First-principles data

ordered Na0.5K0.5H [P4/mmm, #123] | PBE | calculated band gap Eg 2.50 eV
AgHgLi6 [P4/mmm, #123] | PBE | calculated band gap Eg 0.00 eV
rock-salt ZrN [Fm-3m], (001) surface, 9.1 Å film | optB88-vdW | calculated band gap Eg 0.00 eV [experiment: bulk ZrN (Fm-3m): band gap = 0 eV (a metal, no gap)]
WGeSi [I4mm, #107], (100) face, 8.2 Å film | optB86b-vdW | calculated band gap Eg 0.00 eV
bismuth oxyselenide [I4/mmm, #139], (101) face, 11.1 Å film | PBE+D3(BJ) | calculated band gap Eg 1.38 eV
MgCd2Hg3S6 [Cm, #8] | PBEsol | calculated band gap Eg 0.35 eV
In2PBr [Pmn21, #31], two-dimensional (2D) nanosheet, 2 layers | LDA (remark: doubtful: the k-points may have missed a band edge, or a crossing of bands) | calculated band gap Eg 0.28 eV
Rb3BrI2 [P4/mmm, #123], (110) face, 9.1 Å film | HSE06@PBE | calculated band gap Eg 4.24 eV
ordered In0.6Ga0.4P0.4As0.6 [R3m, #160] | LDA | calculated band gap Eg 0.00 eV
Ni [Fm-3m], (111) surface, 8.1 Å film | r²SCAN | calculated band gap Eg 0.00 eV [experiment: bulk Ni (Fm-3m): band gap = 0 eV (a metal, no gap)]
ordered In0.5Ga0.5Se0.5Te0.5 [P3m1, #156], two-dimensional (2D) nanosheet, 2 layers | HSE06@PBE | calculated band gap Eg 1.01 eV
WMoAs2I2 [Pm], sheet, 2 layers | LDA | calculated band gap Eg 0.00 eV
ordered CuIn0.5Al0.5O2 [P-3m1, #164] | PBE+U+D3(BJ) | calculated band gap Eg 0.77 eV
Ti3SnO8 [C222, #21] | PBE | calculated band gap Eg 2.38 eV
Li2Mg [Cmcm, #63], (100) face, 7.3 Å film | BLYP | calculated band gap Eg 0.00 eV
Cu3TaSe2S2 [Cmm2, #35] | GW (G0W0 from PBE) | calculated band gap Eg 2.45 eV